Ti₂Ge (#129)
functional: PBEsol
electronic density of states near the Fermi level (within about 0.2 eV): 0.873 states/eV per atom

NiAs-type BaO, under uniaxial strain of -2.4% in the [1-100] direction
functional: B3LYP
remark: without LO-TO splitting
top zone-centre optical mode: 430 cm⁻¹
experiment: unstrained BaO (Fm-3m): highest zone-centre phonon 146 cm⁻¹ (infrared TO mode)

HgMg₅S₃Se₃ (#156)
functional: DD-RSH-CAM
computed lowest direct bandgap: 3.024 eV

Ba5CaSr2Ta4O18 (P-6)
functional: r²SCAN
electron effective mass m*: 1.31 m_0

Hf4N3O (Cmmm)
functional: HSE03+SOC
mean atomic volume: 11.6 Å³ per atom

zinc-blende SiC
functional: PET-OMAD-S+D3(BJ) (machine-learned potential)
orientation-averaged phonon thermal conductivity at 300 K: 563.6 W/(m K)
directionally averaged lattice thermal conductivity at 300 K without isotope scattering: 662.3 W/(m K)
experiment: thermal conductivity 490 W/(m K) (β (3C), single crystal, 300 K)

ordered Ba₁.₅Sr₀.₅GeSe₄ (#6)
functional: r²SCAN
formation energy per atom: -1.57 eV/atom

MgCdZn2Te3S (Cm)
functional: PBEsol
formation energy per atom: -0.56 eV/atom

ordered Hf₀.₆Zr₀.₄S₁.₂Se₀.₈ (#156), at p = 1 GPa
functional: rev-vdW-DF2
remark: doubtful: the gap is so narrow that the bands may be crossed or inverted
computed VBM–CBM gap: 0.07 eV

MgGeSb₂O₈ (#12)
functional: optB88-vdW
formation energy per atom: -1.68 eV/atom

ordered Sr₁.₅Ca₀.₅Cu (#123)
functional: HSE06
elastic stiffness constant C33: 37.77 GPa
elastic stiffness constant C44: 8.51 GPa
VRH Poisson's ratio: 0.272
speed of sound (longitudinal, polycrystalline): 3.144 km/s
S-wave velocity of the polycrystalline material: 1.760 km/s
Debye temperature from elastic constants: 178.0 K

TaCoIr₂ (#119)
functional: HSE06
lowest optical phonon frequency at Γ (imaginary shown as negative): 88.38 cm⁻¹

Sr₂Rh₃Al (#166)
functional: HSE06
remark: doubtful: it includes the strain energy of another functional's geometry
formation energy per atom: -0.57 eV/atom

Hf₂NbPt (#225)
functional: HSE06
electronic density of states near the Fermi level (within about 0.2 eV): 0.969 states/eV per atom
avg. Fermi velocity v_F: 3.523 10⁵ m/s

LaPd₅Sn₂ (#139)
functional: LDA (VWN)
computed VBM–CBM gap: 0.00 eV

Re₃FeB₄ (#6)
functional: PET-OMat-S (machine-learned potential)
Voigt–Reuss–Hill shear modulus: 125.4 GPa
VRH-averaged elastic modulus E: 331.8 GPa
highest Γ-point phonon frequency of the simulation cell: 796.5 cm⁻¹
VRH Poisson's ratio: 0.322
speed of sound (longitudinal, polycrystalline): 5.832 km/s
S-wave velocity of the polycrystalline material: 2.986 km/s

Ta₂Al₃Sn (#69)
functional: r²SCAN
remark: doubtful: the cell and its end members may not have kept one structure
mixing enthalpy with respect to I4/mcm TaSn₂ and I4/mcm TaAl₂: -25.31 meV per atom

HfCoZn (#63), under uniaxial strain of -0.75% in the [100] direction
functional: PBEsol
lowest optical phonon frequency at Γ (imaginary shown as negative): 122.3 cm⁻¹

Cr₂Fe (#164), at p = 2.5 GPa
functional: SevenNet-l3i5 (machine-learned potential)
lowest optical phonon frequency at Γ (imaginary shown as negative): 134.9 cm⁻¹

Ga₃Al₂N₄P (#160)
functional: r²SCAN
a-axis length: 3.259 Å
unit-cell edge length c: 40.74 Å
ρ_calc: 4.654 g/cm³
mean nearest-neighbor separation: 1.957 Å

SrPdSn₃ (#42)
functional: HISS
mean atomic volume: 26.0 Å³ per atom
experiment: SrPdSn3 (I4mm): volume 25.77 Å³/atom (diffraction)

MgTiRhIn (#216)
functional: PET-OMAD-S (machine-learned potential)
Voigt–Reuss–Hill shear modulus: 31.92 GPa
VRH-averaged elastic modulus E: 88.26 GPa
elastic stiffness constant C11: 144.9 GPa
elastic stiffness constant C12: 115.5 GPa
elastic stiffness constant C44: 53.28 GPa
VRH Poisson's ratio: 0.383

WSnS₂Se₂ (#164)
functional: LDA
electronic density of states near the Fermi level (within about 0.2 eV): 0.251 states/eV per atom

BeCdSnSiP₄ (#82)
functional: LDA
remark: doubtful: it includes the strain energy of another functional's geometry
formation energy per atom: -0.17 eV/atom